{"formula": "orthorhombic PbSc2S4", "sg": "Pnma, No. 62", "case": "(100) face", "xc": "r2SCAN", "E_vac − E_VBM [eV]": 5.5}
{"formula": "orthorhombic LuSn2", "sg": "Cmcm, No. 63", "xc": "Ziman's formula (on r2SCAN's electron-phonon coupling, with PBEsol's spin-orbit correction)", "temperature coefficient of the phonon-limited resistivity at 300 K (r2SCAN, with any spin-orbit correction) [% per K]": 0.345}
{"formula": "monoclinic Y2NiGe", "sg": "P21/m, No. 11", "xc": "r2SCAN", "B_0 [GPa]": 83}
{"formula": "tetragonal Li8Au", "sg": "I4/mmm, No. 139", "xc": "the Boltzmann equation for a metal (on r2SCAN's electron-phonon coupling, with PBEsol's spin-orbit correction)", "electron mean free path λ at 300 K (r2SCAN, with any SOC correction) [nm]": 7.9, "phonon contribution to the electrical resistivity at 300 K [μΩ·cm]": 20.96, "electrical resistivity of a square nanowire 8 nm wide at 300 K (r2SCAN, with any SOC correction) [μΩ·cm]": 32.0, "electron transport relaxation time τ_tr at 300 K (Drude model, r2SCAN, incl. any SOC correction) [fs]": 10.1, "resistivity along the most resistive direction divided by that along the least resistive (r²SCAN, any spin-orbit correction included)": 1.09, "electrical resistivity due to phonon scattering at 300 K in the direction of highest conductivity (r²SCAN plus any spin-orbit coupling correction) [μΩ·cm]": 19.85}
{"formula": "PbPdF4", "sg": "I4/mcm", "xc": "PBE0", "static ε_r": 16}
{"formula": "monoclinic Ba2VO4", "sg": "P21/c, No. 14", "xc": "r2SCAN+U", "mean atomic volume [Å³/atom]": 17}
{"formula": "orthorhombic Y2Ni3Si5", "sg": "Ibam, No. 72", "xc": "r2SCAN", "mean atomic volume [Å³/atom]": 15}
{"formula": "Sc2ZnGe2", "sg": "P4/mbm", "xc": "r2SCAN", "net magnetization [Bohr magnetons per atom]": 0.0}
{"formula": "double perovskite LiLa2RuO6", "xc": "r2SCAN", "largest atomic magnetic moment [μ_B]": 1.55, "saturation magnetisation μ_0M_s [T]": 0.00, "energy of the lowest non-ferromagnetic order relative to the ferromagnetic state [meV per magnetic atom]": -16, "measured": "ordered moment 2.2 μB (powder, for Ru, neutron diffraction)"}
{"formula": "hexagonal Sc5Al4", "sg": "P63/mcm, No. 193", "xc": "PBEsol", "E_f [eV/atom]": -0.4}
{"formula": "Y4ZnGa3", "sg": "Imm2", "xc": "r2SCAN", "net magnetization [Bohr magnetons per atom]": 0.1}
{"formula": "hexagonal SrZnGa", "sg": "P63/mmc, No. 194", "case": "(10-13) face", "xc": "r2SCAN", "γ_surf [J m⁻²]": 0.8}